| Formula | Space group | System | measured | Functional | Remark | Result |
|---|---|---|---|---|---|---|
| hafnium tin oxide (Hf3SnO8) | Immm | Bi replacing Hf (site 1 of 2), 1 out of 6 | - | SevenNet-l3i5 (machine-learned potential) | - | substitution energy 8.08 eV |
| Ag4GeCS6 | Cm | - | - | SevenNet-0 (machine-learned potential) | - | volume 24.1 Å³/atom |
| gallium antimonide (GaSb) | I-4m2 | (100) slab, 8.2 Å thick film | - | LDA | doubtful: it includes the strain energy of another functional's geometry | surface energy 0.61 J/m2 |
| 3C-SiC | F-43m | neutral Si vacancy, 54-atom cell, C-rich | - | PBEsol | - | formation energy 7.19 eV |
| TiPt2S2Se4 | Cm | - | - | PET-MAD-S 1.6+D3(BJ) (machine-learned potential) | - | lowest optical phonon at the zone centre (negative if imaginary) 67.06 cm⁻¹ |
| ordered Mg0.5Zn0.5O(11-20) slab | P3m1 | 8.2 Å thick film | Mg0.5Zn0.5O (alloy, P63mc): band gap = 4.5 eV (film) | LDA | - | calculated smallest direct gap 1.896 eV |
| zincblende aluminum nitride(110) slab | - | 4.6 Å thick film | AlN (P63mc): ionisation energy = 9.5 eV (air-exposed epitaxial film, unchanged after sputter and anneal, synchrotron ARUPS) | PBE+D3(BJ) | - | ionization potential 5.11 eV |
| ordered SrZr0.5Ti0.5O3 | Pmm2 | - | - | PBEsol0 | - | calculated band gap 4.70 eV |
| yttrium oxytelluride (Y2O2Te) | I4/mmm | (100) slab, 3.9 Å thick film | - | PBEsol | - | calculated smallest direct gap 1.296 eV |
| lanthanum iridium silicide (LaIrSi3) | I4mm | (100) slab, 8.6 Å thick film | - | PBEsol+SOC | - | work function 4.05 eV |
| wurtzite CuI | P63mc | (10-10) surface, 3.6 Å film | - | PBEsol | - | surface energy 0.15 J/m2 |
| intermetallic CoCuSn2 | P-3m1 | - | - | PBEsol | - | elastic constant C33 187.6 GPa; elastic constant C44 70.08 GPa; Poisson's ratio (Hill average) 0.319 |
| indium gallium aluminum nitride (In4GaAlN6) | P3m1 | neutral Ga self-interstitial, periodic cell with 36 atoms | - | PBEsol | - | calculated widest gap near the Fermi level 0.537 eV; calculated gap between filled and empty levels 0.000 eV |
| 2H-copper gallium oxide(11-20) slab | P6_3/mmc | 4.5 Å thick film | - | PBE+D3(BJ) | doubtful: it includes the strain energy of another functional's geometry | surface energy 1.31 J/m2 |
| ZB gallium arsenide | - | neutral As self-interstitial, periodic cell with 32 atoms | - | r2SCAN | doubtful | net spin moment of the cell 0.926 μB |
| AlSb | F-43m | (110) surface, 13.1 Å film | electron affinity = 3.6 eV ((110) face, photoelectric threshold minus the band gap) | LAK | - | electron affinity 3.81 eV |
| akimotoite (MgSiO3) | R-3 | - | formation enthalpy = -1486.6 kJ/mol (ilmenite, 298 K) | RPBE | doubtful: it includes the strain energy of another functional's geometry | formation energy -2.51 eV/atom |
| lanthanum yttrium oxide (LaY3O6) | P3m1 | neutral O self-interstitial, relative to the pure elements, supercell of 30 atoms | - | PBEsol | - | formation energy 0.55 eV |
| sodium silver arsenide (Na2AgAs) | Cmcm | - | - | PET-MAD-S 1.6 (machine-learned potential) | - | bulk modulus 29 GPa |
| PbSi2Ge3 | Imm2 | As substituting for Ge (next to 2 Pb and 2 Si), 16.7% As | - | r2SCAN | - | density of states within about 0.4 eV of the Fermi level 0.240 states/eV per atom |
| SnGeSe2 | Pmc21 | sheet, 3 layers | - | rVV10 | - | mean distance to the nearest neighbour 2.671 Å; height between the outermost atoms 14.35 Å; mean spacing of the layers 5.761 Å |
| TaPO5 | - | thin (100)-oriented layer, ca. 10 Å thick, in the ordered crystal's own setting | - | PBEsol | - | lattice constant a 3.977 Å; lattice constant b 6.490 Å; mean distance to the nearest neighbour 1.628 Å; height between the outermost atoms 9.124 Å |
| Nb4CN3 | P-3m1 | neutral C vacancy, 32-atom cell, from the pure elements | - | PBEsol | - | formation energy 1.68 eV |
| niobium sulfide (Nb2S5) | Pmmn | (010) slab, 15.1 Å thick film | - | PBE | - | work function 5.35 eV |